1. intermetallic Co2FeAl (Fm-3m, no. 225), -1% isotropic strain within the (001) plane: r²SCAN DOS near E_F (about ±0.2 eV) 0.267 states/eV per atom, ⟨v_F⟩ 6.253 10⁵ m/s, spin polarization P close to the Fermi level 40.06 %, largest atomic spin magnetic moment 2.939 μ_B, elastic strain energy 2.016 meV atom⁻¹, mean in-plane normal stress in the tension-positive convention -3.018 GPa [measured: CoFe0.5Al0.5 (Pm-3m): ordered moment = 2.68 μB (film, 10 nm, for Fe, 300 K, XMCD sum rules)]
2. titanium molybdenum tantalum silicide (TiMo2TaSi4) (Pmm2, no. 25): LDA DOS near E_F (about ±0.2 eV) 0.465 states/eV per atom
3. intermetallic TiTa2Pt (Ama2, no. 40): PBEsol DOS near E_F (about ±0.2 eV) 0.542 states/eV per atom, arithmetic mean of the Voigt and Reuss shear moduli 115.9 GPa, E_Hill 296.7 GPa, Poisson's ratio (Voigt–Reuss–Hill average) 0.280, speed of sound (longitudinal, polycrystalline) 4.977 km/s, isotropic aggregate V_S 2.753 km/s
4. copper zinc germanide (CuZnGe) (F-43m, no. 216), at the lattice parameters of AuZnGe: rev-vdW-DF2 DOS near E_F (about ±0.2 eV) 0.376 states/eV per atom, ⟨v_F⟩ 10.00 10⁵ m/s